{"compound": "VB2", "space_group": "R-3m, No. 166", "method": "DFT-PBEsol", "ρ [g/cm^3]": 4.911, "⟨d_NN⟩ [Å]": 1.869, "a-axis length [Å]": 2.920, "c [Å]": 19.93, "average nearest-neighbor distance at the 10-coordinate V site [Å]": 2.247, "measured": "VB2 (AlB2 type, P6/mmm): density = 5.1 g/cm³ (X-ray density)"}
{"compound": "HfTaNb2C4", "space_group": "I-4m2, No. 119", "method": "PET-OMAD-S (machine-learned potential)", "Hill-averaged shear modulus G_H [GPa]": 152.3, "E_Hill [GPa]": 385.3, "second-order elastic constant C11 [GPa]": 578.7, "second-order elastic constant C12 [GPa]": 122.0, "second-order elastic constant C13 [GPa]": 117.0, "second-order elastic constant C33 [GPa]": 584.3}
{"compound": "TlI", "space_group": "Cmcm", "method": "DFT-PBE", "formation enthalpy [eV per atom]": -0.75, "measured": "formation enthalpy = -29.7 kcal/mol (298 K)"}
{"compound": "A15 V3Ge", "method": "DFT-PBEsol", "formation enthalpy [eV per atom]": -0.39, "measured": "formation enthalpy = -141.2 kJ/mol, or -0.3659 eV/atom (cubic, 298 K)"}
{"compound": "CuPt", "space_group": "P-6m2, No. 187", "method": "rSCAN", "average DOS within approximately ±0.2 eV of the Fermi level [states/eV per atom]": 0.380, "avg. Fermi velocity v_F [10⁵ m/s]": 8.320}
{"compound": "fcc Cu", "method": "DFT-PBEsol", "average DOS within approximately ±0.2 eV of the Fermi level [states/eV per atom]": 0.299, "avg. Fermi velocity v_F [10⁵ m/s]": 10.86, "Hill-averaged shear modulus G_H [GPa]": 60.02, "E_Hill [GPa]": 160.9, "second-order elastic constant C11 [GPa]": 208.9, "second-order elastic constant C12 [GPa]": 147.4, "measured": "shear modulus = 44 GPa (approximate), Young's modulus = 130 GPa (fcc, 298 K), C11 = 168.3 GPa (single crystal, 298 K), C12 = 121.4 GPa (single crystal, 300 K)"}
{"compound": "normal spinel MgAl2O4", "method": "LAK", "hole conductivity effective mass (directional harmonic mean) [mₑ]": 2.509}
{"compound": "brucite (MgH2O2)", "system": "biaxially strained by +2% in the (0001) plane", "method": "PBE+D3(BJ)", "second-order elastic constant C33 [GPa]": 73.12, "second-order elastic constant C44 [GPa]": 29.42, "ΔE vs. the undeformed cell [meV per atom]": 3.537, "mean biaxial stress (tension positive) [GPa]": 3.826, "Poisson's ratio (Voigt–Reuss–Hill average)": 0.178, "measured": "unstrained MgH2O2 (brucite, trigonal, P-3m1): C33 = 46.3 GPa (single crystal, 300 K, Brillouin scattering), C44 = 21.7 GPa (single crystal, 300 K, Brillouin scattering)"}
{"compound": "O3-NaRhO2", "system": "-4.5% biaxial (0001) strain at constant perpendicular cell length", "method": "WC", "hole conductivity effective mass (directional harmonic mean) [mₑ]": 2.841, "ΔE vs. the undeformed cell [meV per atom]": 54.92, "mean biaxial stress (tension positive) [GPa]": -19.70}
{"compound": "HfWC", "space_group": "P3m1, No. 156", "method": "DFT-r2SCAN", "second-order elastic constant C13 [GPa]": 136.9, "second-order elastic constant C33 [GPa]": 494.4, "second-order elastic constant C44 [GPa]": 124.7, "Drude plasma energy ħω_p averaged over directions [eV]": 1.508, "bare in-plane plasma frequency ω_p,ab [eV]": 1.498, "ħω_p,c [eV]": 1.526}
{"compound": "NaAg2", "space_group": "Fd-3m, No. 227", "system": "+1.5% biaxial (001) strain at constant perpendicular cell length", "method": "DFT-PBEsol", "average DOS within approximately ±0.2 eV of the Fermi level [states/eV per atom]": 0.279, "Drude plasma energy ħω_p averaged over directions [eV]": 5.999, "bare in-plane plasma frequency ω_p,ab [eV]": 6.016, "ħω_p,c [eV]": 5.963, "direction-averaged ρλ [10⁻¹⁶ Ω m²]": 13.75, "ab-plane ρ × λ [10⁻¹⁶ Ω m²]": 13.62}
{"compound": "alpha-Mg3Bi2", "space_group": "P-3m1", "method": "DFT-PBEsol", "second-order elastic constant C44 [GPa]": 15.18, "Poisson's ratio (Voigt–Reuss–Hill average)": 0.327, "v_L (polycrystal) [km s⁻¹]": 3.212, "polycrystalline shear wave velocity [km s⁻¹]": 1.630, "θ_D from elastic constants [K]": 180.2, "measured": "longitudinal speed of sound = 3.12 km/s (polycrystal, resonant ultrasound spectroscopy), transverse speed of sound = 1.52 km/s, Debye temperature = 175 K (single crystal, calorimetric, T^3 term of low-temperature heat capacity)"}
{"compound": "Ga2AlP3", "space_group": "I-4m2, No. 119", "method": "PET-OMat-S (machine-learned potential)", "formation enthalpy [eV per atom]": -0.49}
{"compound": "Cu3Au-type PtCu3", "system": "biaxially strained by +0.75% in the (111) plane", "method": "MEAM (force field)", "lowest zone-centre optic mode frequency (negative when imaginary) [cm⁻¹]": 103.4}
{"compound": "BeZnS2", "space_group": "R3m, No. 160", "system": "uniaxial strain ∥ [0001]: +1.5%, transverse dimensions constant", "method": "PET-MAD-S 1.6 (machine-learned potential)", "ΔE vs. the undeformed cell [meV per atom]": 2.100, "uniaxial stress (tension positive) [GPa]": 2.613}
{"compound": "rock-salt SrS", "space_group": "Fm-3m, No. 225", "method": "PET-MAD-S 1.6+D3(BJ) (machine-learned potential)", "cell volume per atom [Å^3/atom]": 27.2, "measured": "volume = 27.14 Å³/atom (diffraction)"}
{"compound": "KF", "space_group": "Fm-3m", "method": "DFT-PBE", "v_L (polycrystal) [km s⁻¹]": 4.631, "polycrystalline shear wave velocity [km s⁻¹]": 2.631, "θ_D from elastic constants [K]": 321.2, "measured": "longitudinal speed of sound = 4.64 km/s (298 K), transverse speed of sound = 2.549 km/s (rock salt, 300 K, Hill average of single-crystal constants, ultrasonic pulse), Debye temperature = 335 K (from measurements near half the Debye temperature)"}
{"compound": "AuCu2In", "space_group": "P3m1, No. 156", "method": "PW91", "remark": "doubtful", "avg. Fermi velocity v_F [10⁵ m/s]": 8.908}
{"compound": "MoPt", "space_group": "Pmma, No. 51", "method": "DFT-PBE", "cell volume per atom [Å^3/atom]": 15.4}
{"compound": "NiSi2", "space_group": "Fm-3m", "system": "+4.5% shear strain between [001] and [110]", "method": "DFT-r2SCAN", "average DOS within approximately ±0.2 eV of the Fermi level [states/eV per atom]": 0.280, "avg. Fermi velocity v_F [10⁵ m/s]": 6.312, "Drude plasma energy ħω_p averaged over directions [eV]": 5.404, "direction-averaged ρλ [10⁻¹⁶ Ω m²]": 13.35, "ΔE vs. the undeformed cell [meV per atom]": 8.215, "stress in shear [GPa]": 4.245, "measured": "unstrained NiSi2 (Fm-3m): plasma energy = 4.6 eV"}
{"compound": "Ba4S3O", "space_group": "Pm-3m, No. 221", "method": "DFT-PBE", "remark": "doubtful: it includes the strain energy of another functional's geometry", "formation enthalpy [eV per atom]": -2.06}
{"compound": "GaScInN3", "space_group": "I4mm, No. 107", "method": "DFT-PBE", "remark": "doubtful", "hole conductivity effective mass (directional harmonic mean) [mₑ]": 0.598}
{"compound": "ordered K2Se0.5S0.5", "space_group": "P4/mmm, No. 123", "method": "PET-OMAD-S (machine-learned potential)", "polycrystalline shear wave velocity [km s⁻¹]": 2.125, "θ_D from elastic constants [K]": 215.7}
{"compound": "Mg2Si", "space_group": "Fm-3m", "method": "DFT (LDA)", "remark": "doubtful: the gap is so narrow that the bands may be crossed or inverted", "calculated smallest direct gap [eV]": 2.003, "measured": "smallest direct gap = 2.27 eV (antifluorite, E0 transition at k = 0, tentative assignment, electroreflectance)"}
{"compound": "rock-salt NaCl", "space_group": "Fm-3m, No. 225", "system": "biaxially strained by -0.75% in the (001) plane", "method": "DFT-PBEsol", "ΔE vs. the undeformed cell [meV per atom]": 0.840, "mean biaxial stress (tension positive) [GPa]": -0.510}
{"compound": "CuAl2-type Ta2Ni", "method": "MACE-MPA-0 (machine-learned potential)", "formation enthalpy [eV per atom]": -0.23}
{"compound": "ordered In0.5Ga0.5N", "space_group": "P-4m2, No. 115", "method": "MS2", "calculated smallest direct gap [eV]": 0.268, "measured": "In0.5Ga0.5N (alloy, wurtzite, P63mc): band gap = 1.75 eV (film, 295 K, optical absorption)"}
{"compound": "RuCu", "space_group": "P-6m2, No. 187", "method": "DFT-PBEsol", "average DOS within approximately ±0.2 eV of the Fermi level [states/eV per atom]": 1.208, "avg. Fermi velocity v_F [10⁵ m/s]": 3.630, "Drude plasma energy ħω_p averaged over directions [eV]": 7.311, "bare in-plane plasma frequency ω_p,ab [eV]": 7.920, "ħω_p,c [eV]": 5.906, "direction-averaged ρλ [10⁻¹⁶ Ω m²]": 4.597}
{"compound": "fcc La", "space_group": "Fm-3m, No. 225", "method": "DFT-r2SCAN", "cell volume per atom [Å^3/atom]": 37.6, "measured": "volume = 37.03 Å³/atom (diffraction)"}
{"compound": "B2 NiAl", "space_group": "Pm-3m", "system": "at 5 GPa", "method": "DFT-r2SCAN", "cell volume per atom [Å^3/atom]": 11.4, "measured": "NiAl (Pm-3m) at ambient pressure: volume = 11.96 Å³/atom (diffraction)"}
{"compound": "SnGe4Pb", "space_group": "I-4m2, No. 119", "method": "DFT-PBEsol", "cell volume per atom [Å^3/atom]": 27.5}
{"compound": "TaWC2", "space_group": "P-6m2, No. 187", "method": "DFT-PBEsol", "cell volume per atom [Å^3/atom]": 10.8}